According to GGA-PBEsol, the Mn_Fe defect in eldfellite (FeNaS2O8) (sublattice concentration 1/4) (remark: not the ground state; doubtful: the moment doesn't fit the electron count, so bands are partly filled on this k-mesh) has a calculated widest gap near the Fermi level of 0.693 eV and a calculated gap between filled and empty levels of 0.000 eV.

At the r²SCAN level, the Te_I defect (site 3 of 3) in Ba4PI5 (P-1, #2) (sublattice concentration 1/15) shows a calculated widest gap near the Fermi level of 1.381 eV and a calculated gap between filled and empty levels of 0.459 eV.

According to HSE, CaTiP2O8 (C2/m) has a calculated widest gap near the Fermi level of 4.159 eV and a calculated gap between filled and empty levels of 4.159 eV.

At the HSE level, the H_i (q = 0) defect in Rb2P3 (Fmmm, #69) (30 atoms per supercell) shows a calculated widest gap near the Fermi level of 0.706 eV, a calculated gap between filled and empty levels of 0.706 eV, a net spin moment of the cell of 1 μB and a largest spin moment on one atom of 0.139 μB.

At the HSE level, the Ge_P defect (site 2 of 2) in GaBP2 (Pmc21, #26) (sublattice concentration 1/16) shows a calculated widest gap near the Fermi level of 0.235 eV and a calculated gap between filled and empty levels of 0.000 eV.

According to r²SCAN, the Na_Pb defect in rock-salt PbSe (12.5% Na substitution) has a calculated widest gap near the Fermi level of 0.508 eV and a calculated gap between filled and empty levels of 0.000 eV. Experiment gives undoped PbSe (Fm-3m) a band gap of 0.28 eV (direct).

According to HISS+SOC, the Al_Ga (q = 0) defect (site 2 of 2) in Al3Ga4As7 (R3, #146) (42 atoms per supercell) has a calculated widest gap near the Fermi level of 2.412 eV and a calculated gap between filled and empty levels of 2.412 eV.

According to HSEsol, Sb substituting for P (site 2 of 2) in BaCoP2O7 (P-1) (1 in 8) has a calculated widest gap near the Fermi level of 4.177 eV, a calculated gap between filled and empty levels of 4.177 eV, a net spin moment of the cell of 12 μB and a largest spin moment on one atom of 2.687 μB.

At the PBE0 level, Zn6MgO7 (Imm2, #44) shows a calculated widest gap near the Fermi level of 3.359 eV and a calculated gap between filled and empty levels of 3.359 eV.

At the WC level, the Bi_Sr defect in cubic TiSrO3 (sublattice concentration 1/8) shows a calculated widest gap near the Fermi level of 2.064 eV and a calculated gap between filled and empty levels of 0.000 eV. In experiments on undoped TiSrO3 (cubic perovskite, Pm-3m), the band gap is 3.2 eV.

At the GGA-PBEsol level, the Si_P defect in Cu3PS4 (I-42m, #121) (sublattice concentration 1/4) shows a calculated widest gap near the Fermi level of 0.860 eV and a calculated gap between filled and empty levels of 0.000 eV.

According to CAM-B3LYP, Pt5Ti5Ge2Si3 (Imm2, #44) has a calculated widest gap near the Fermi level of 4.298 eV and a calculated gap between filled and empty levels of 4.298 eV.

According to r²SCAN, the Ni_Fe defect in NbFeSr2O6 (Fm-3m, #225) (sublattice concentration 1/4) (remark: not the ground state) has a calculated widest gap near the Fermi level of 0.519 eV and a calculated gap between filled and empty levels of 0.000 eV. Measurements on undoped NbFeSr2O6 (cubic double perovskite, Fm-3m) find a band gap of 2.06 eV.

At the r²SCAN level, the H_O defect (next to 2 La and 2 Sr) in La2SrO4 (Cmcm, #63) (sublattice concentration 1/16) shows a calculated widest gap near the Fermi level of 2.974 eV and a calculated gap between filled and empty levels of 0.000 eV.

According to HISS, the Sn_V defect in alpha-V2Cu3O8 (P-1, #2) (sublattice concentration 1/4) (remark: doubtful) has a calculated widest gap near the Fermi level of 1.863 eV. As measured, undoped V2Cu3O8 (P-1) has a band gap of 2.18 eV (powder, diffuse reflectance).

According to HSE, a vanadium-for-Zn substitution (site 2 of 3) in Mo2Zn3O9 (P21/m, #11) (sublattice concentration 1/6) has a calculated widest gap near the Fermi level of 2.217 eV, a calculated gap between filled and empty levels of 1.528 eV, a net spin moment of the cell of 3 μB and a largest spin moment on one atom of 2.416 μB.